First-principles data

PET-OMat-S (machine-learned potential) predicts that YIn (Cmcm, #63) has a frequency of the lowest Γ-point optical mode (negative values denote imaginary frequencies) of 57.67 cm^-1.
PET-OMat-S (machine-learned potential) predicts that Cu$_{2}$NiSiSe$_{2}$Te$_{2}$ (C2, #5) (remark: without LO-TO splitting) has a highest optical phonon frequency at Γ of 338 cm^-1.
MS-PBEl gives WNbC$_{2}$ (Amm2, #38) (at the lattice parameters of WMoC$_{2}$) a density of states N(E) averaged over approximately E$_{F}$ ± 0.2 eV of 0.566 states/eV per atom.
DFT (PBEsol) predicts that SrCu$_{3}$Si$_{2}$ (P6/mmm, #191) has a volume per atom of 15.7 Å³/atom.
r2SCAN meta-GGA predicts that ordered Hg$_{0.25}$Zn$_{0.75}$Te (R3m, #160) has a ΔE$_{f}$ of -0.46 eV per atom.
r2SCAN meta-GGA predicts that BeMg$_{3}$S$_{4}$ (I$\bar{4}$2m, #121) has a frequency of the lowest Γ-point optical mode (negative values denote imaginary frequencies) of 140.8 cm^-1.
r2SCAN meta-GGA predicts that CuRh2RuTa8 (I4/mmm) has a frequency of the lowest Γ-point optical mode (negative values denote imaginary frequencies) of 25.68 cm^-1.
r2SCAN meta-GGA predicts that AlBPSb (P3m1, #156) (+2% equibiaxial strain in (0001)) has an a of 3.843 angstrom, a unit-cell parameter c of 6.323 angstrom, a density of 3.913 g/cm^3, a mean NN distance of 2.183 angstrom, a min. B–1NN distance of 2.003 angstrom and a maximum first-shell B–neighbour separation r$_{max}$ of 2.003 angstrom.
DFT-LDA predicts that SnTi2O (Cmmm) has a density of states N(E) averaged over approximately E$_{F}$ ± 0.2 eV of 0.384 states/eV per atom and an average Fermi velocity of 3.763 10⁵ m/s.
DFT (PBEsol) predicts that TiNiSi4 (R-3m) has a density of states N(E) averaged over approximately E$_{F}$ ± 0.2 eV of 0.353 states/eV per atom, a G$_{H}$ of 80.26 GPa, an isotropic Young's modulus in the Voigt–Reuss–Hill (VRH) scheme of 202.7 GPa, a stiffness matrix element C11 of 229.0 GPa, a stiffness matrix element C12 of 113.2 GPa and a stiffness matrix element C13 of 74.36 GPa.
DFT (PBEsol) predicts that LiAgGa$_{2}$Te$_{4}$ (I$\bar{4}$2m, #121) has a stiffness matrix element C13 of 30.62 GPa, a stiffness matrix element C33 of 53.42 GPa, a stiffness matrix element C44 of 16.84 GPa, an isotropic Poisson ratio (VRH) of 0.330, a longitudinal sound speed in the polycrystalline material of 3.288 km s⁻¹ and a polycrystalline transverse sound velocity of 1.657 km s⁻¹.
PET-OMat-S (machine-learned potential) predicts that Ni2PdInSn2 (Imma) has a polycrystalline transverse sound velocity of 2.184 km s⁻¹ and an elastic Debye temperature θ$_{D}$ of 274.7 K.
DFT (PBEsol) predicts that ScHfO (P4/nmm, #129) has a K$_{0}$ of 149 GPa.
MACE-MPA-0 (machine-learned potential) predicts that Na2GeTeO6 (R-3) (on the lattice of Na2TiTeO6) has a frequency of the lowest Γ-point optical mode (negative values denote imaginary frequencies) of 32.17 cm^-1.
HSE06 hybrid DFT predicts that Pb4CdS3Se2 (I4mm) has a volume per atom of 26.7 Å³/atom.
r²SCAN+D3(BJ) predicts that vacancy-ordered double perovskite Rb2SnCl6 (Fm-3m) (+1% uniaxial strain along [001]) has a frequency of the lowest Γ-point optical mode (negative values denote imaginary frequencies) of 30.08 cm^-1, an average electronic part of the relative permittivity of 2.809, a n$_{∞}$ (orientational average) of 1.676 and a birefringence n$_{∥}$ − n$_{⊥}$ relative to the optic axis of 0.000. Experiment gives unstrained Rb2SnCl6 (Fm-3m) a refractive index of 1.658 (at 589 nm).
PBEsol+DMFT gives ZnNbF$_{6}$ (P312, #149) a calculated energy band gap of 0.97 eV.
AM05 predicts that Zr$_{2}$TiNiSi$_{4}$ (Pm, #6) has a density of states N(E) averaged over approximately E$_{F}$ ± 0.2 eV of 0.485 states/eV per atom.
r2SCAN meta-GGA gives Rh$_{3}$Cd$_{2}$Sb (P$\bar{3}$m1, #164) a volume per atom of 16.4 Å³/atom.
HSE06 hybrid DFT gives CsRbPdH$_{4}$ (Pmmm, #47) a volume per atom of 23.1 Å³/atom.
DFT (PBEsol) gives TlInPBi (Cc, #9) a volume per atom of 32.0 Å³/atom.
r2SCAN meta-GGA predicts that aluminium niobate (I$\bar{4}$m2, #119) has an a of 3.806 angstrom, a unit-cell parameter c of 9.460 angstrom, a density of 4.457 g/cm^3, a mean NN distance of 1.925 angstrom and an avg. distance from Al to its 6 NNs of 1.928 angstrom.
r2SCAN meta-GGA predicts that chalcostibite CuSbS2 (Pnma) (at 2 GPa) has a calculated direct band gap of 1.105 eV. Measurements on CuSbS2 (Pnma) at ambient pressure find a smallest direct gap of 1.45 eV (powder, diffuse reflectance).
r2SCAN meta-GGA predicts that Ag2BeBrI3 (Cm) (remark: without LO-TO splitting) has a highest optical phonon frequency at Γ of 469 cm^-1.
SevenNet-0 (machine-learned potential) gives Sr$_{2}$CuCoSi$_{2}$ (P$\bar{4}$m2, #115) a frequency of the lowest Γ-point optical mode (negative values denote imaginary frequencies) of 21.14 cm^-1.
HSE06 hybrid DFT gives In$_{2}$Al (I4/mcm, #140) a density of states N(E) averaged over approximately E$_{F}$ ± 0.2 eV of 0.373 states/eV per atom.
DFT (PBEsol) predicts that Na$_{2}$CdZn$_{3}$AlGaO$_{8}$ (P1, #1) has a static ε$_{r}$ of 7.9.
HSE06 hybrid DFT gives Ti4GaSi (I422) a K$_{0}$ of 144 GPa.
DFT (PBEsol) gives Ta$_{3}$NbAsP$_{3}$ (Cm, #8) a volume per atom of 15.9 Å³/atom.
BEEF-vdW predicts that Ag$_{2}$CoBr$_{4}$ (I$\bar{4}$2m, #121) (remark: doubtful) has an electron band mass of 6.50 mₑ.
r²SCAN-L predicts that SrMg$_{2}$Sn$_{2}$ (I4/mmm, #139) (uniaxial strain ε = -1.2% along [110]) has a volume per atom of 27.8 Å³/atom.
PET-MAD-S 1.6 (machine-learned potential) predicts that KNaCaSn (F$\bar{4}$3m, #216) has a volume per atom of 30.3 Å³/atom.